Calculated properties

CoTiSi (space group P-62m) was studied in BEEF-vdW, where its D(E) averaged from about 0.4 eV below to about 0.4 eV above EF equals 0.726 states/eV per atom.
Within r²SCAN, Se-site Br (4-fold site) in Chevrel-phase Mo6LaSe8 (1 in 16) is found to have a D(E) averaged from about 0.4 eV below to about 0.4 eV above EF of 0.298 states/eV per atom.
Within GGA-PBEsol, Nb-site Sr in Nb2C (space group P-3m1) (1 in 18) is found to have a D(E) averaged from about 0.4 eV below to about 0.4 eV above EF of 0.584 states/eV per atom.
N-site C in gamma′-PtFe3N (25% C) was studied in GGA-PBEsol, where its D(E) averaged from about 0.4 eV below to about 0.4 eV above EF equals 0.894 states/eV per atom, its spin polarization ratio near the Fermi energy equals -45.88 %, its cell spin magnetic moment equals 31.43 Bohr magnetons and its largest atomic spin magnetic moment equals 2.289 Bohr magnetons.
A neutral Fe-on-Zr antisite defect (13-fold site) in Al2FeZr6 (space group P-62m) (27-atom cell) was studied in HSE12s, where its D(E) averaged from about 0.4 eV below to about 0.4 eV above EF equals 0.721 states/eV per atom, its spin polarization ratio near the Fermi energy equals -1.73 %, its cell spin magnetic moment equals 4.907 Bohr magnetons and its largest atomic spin magnetic moment equals 3.617 Bohr magnetons.
MoNbTa3S10 (space group R3m) was studied in DFT-LDA, where its D(E) averaged from about 0.4 eV below to about 0.4 eV above EF equals 0.546 states/eV per atom.
A neutral missing Rh atom in PdRhO2 delafossite (28-atom cell) was studied in HSE (remark: doubtful: a missing or small moment may come from starting with too little spin, or none), where its D(E) averaged from about 0.4 eV below to about 0.4 eV above EF equals 0.341 states/eV per atom.
Within vdW-DF2, Si-site Ge (5-fold site) in Ir4VLa2Si3 (space group P-4m2) (1 in 9) is found to have a D(E) averaged from about 0.4 eV below to about 0.4 eV above EF of 0.682 states/eV per atom, a spin polarization ratio near the Fermi energy of -3.32 % and a largest atomic spin magnetic moment of 0.511 Bohr magnetons.
Within GGA-PBEsol, Cr2Pd2Ag3Au (space group Fmmm) is found to have a D(E) averaged from about 0.4 eV below to about 0.4 eV above EF of 0.638 states/eV per atom, a spin polarization ratio near the Fermi energy of 76.35 %, a polycrystalline shear modulus in the Voigt-Reuss-Hill approximation of 54.00 GPa, a modulus of elasticity (Hill average) of 144.2 GPa, an ω_max(Γ) of the simulation cell of 224.9 1/cm and a largest atomic spin magnetic moment of 3.655 Bohr magnetons.
Within SOGGA, a neutral Au-on-Mg antisite in Mg4AuCu (space group I422) (48-atom cell) is found to have a D(E) averaged from about 0.4 eV below to about 0.4 eV above EF of 0.362 states/eV per atom.
AlCo2Zr (space group Pm-3m) was studied in WC, where its D(E) averaged from about 0.4 eV below to about 0.4 eV above EF equals 0.733 states/eV per atom, its spin polarization ratio near the Fermi energy equals 9.44 % and its largest atomic spin magnetic moment equals 0.551 Bohr magnetons.
A neutral Fe-on-Nb antisite defect in NbFeBa2O6 (space group P4/mmm) (40-atom cell) was studied in HSE (remark: not the ground state), where its D(E) averaged from about 0.4 eV below to about 0.4 eV above EF equals 0.003 states/eV per atom, its cell spin magnetic moment equals 23 Bohr magnetons and its largest atomic spin magnetic moment equals 4.199 Bohr magnetons.
YCuAl2 (space group C2/m) was studied in mBEEF, where its D(E) averaged from about 0.4 eV below to about 0.4 eV above EF equals 0.488 states/eV per atom.
Ta2Zr2Mg5 (space group Immm) was studied in SG4, where its D(E) averaged from about 0.4 eV below to about 0.4 eV above EF equals 0.669 states/eV per atom and its enthalpy of mixing ΔH_mix from the I4/mmm end members Mg5Zr4 and Mg5Ta4 equals 21.85 meV atom⁻¹.
Within r²SCAN+rVV10, Fe-site Ni in Co2FeMn (space group P4/mmm) (25% Ni) is found to have a D(E) averaged from about 0.4 eV below to about 0.4 eV above EF of 0.545 states/eV per atom, a spin polarization ratio near the Fermi energy of -14.27 %, a cell spin magnetic moment of 35.4 Bohr magnetons and a largest atomic spin magnetic moment of 3.247 Bohr magnetons.
Within r²SCAN, a neutral Ti-on-Nb antisite defect in GaNbTiC (space group P63mc) (32-atom cell) is found to have a D(E) averaged from about 0.4 eV below to about 0.4 eV above EF of 0.328 states/eV per atom.
Au-site Hf in A15 AuTa3 (space group Pm-3n) (1 in 8) was studied in r²SCAN+SOC, where its D(E) averaged from about 0.4 eV below to about 0.4 eV above EF equals 0.964 states/eV per atom.
A neutral missing Cr atom in Ru5CrSi4 (space group P4/mmm) (40-atom cell) was studied in r²SCAN+rVV10 (remark: not the ground state; doubtful), where its D(E) averaged from about 0.4 eV below to about 0.4 eV above EF equals 0.339 states/eV per atom.
A neutral missing Ag atom in In2AgMg9 (space group P4/mmm) (48-atom cell) was studied in r²SCAN+rVV10, where its D(E) averaged from about 0.4 eV below to about 0.4 eV above EF equals 0.386 states/eV per atom.
Within SOGGA, a neutral Ge vacancy (9-fold site) in BaRh6Ge4 (space group P-6m2) (33-atom cell) is found to have a D(E) averaged from about 0.4 eV below to about 0.4 eV above EF of 0.689 states/eV per atom.
AlPd6 (space group R-3) was studied in HSE, where its D(E) averaged from about 0.4 eV below to about 0.4 eV above EF equals 0.603 states/eV per atom.
GaNiY (space group Pnma) was studied in optB86b-vdW, where its D(E) averaged from about 0.4 eV below to about 0.4 eV above EF equals 0.709 states/eV per atom.
Ti3Se (space group P1) was studied in r²SCAN, where its D(E) averaged from about 0.4 eV below to about 0.4 eV above EF equals 0.777 states/eV per atom.
AlPtU (space group P-62m) was studied in DFT-LDA, where its D(E) averaged from about 0.4 eV below to about 0.4 eV above EF equals 1.959 states/eV per atom, its spin polarization ratio near the Fermi energy equals 58.18 % and its largest atomic spin magnetic moment equals 1.712 Bohr magnetons. In the lab, it shows an ordered moment of 1.16 μB (for U, 2 K, polarized neutron diffraction).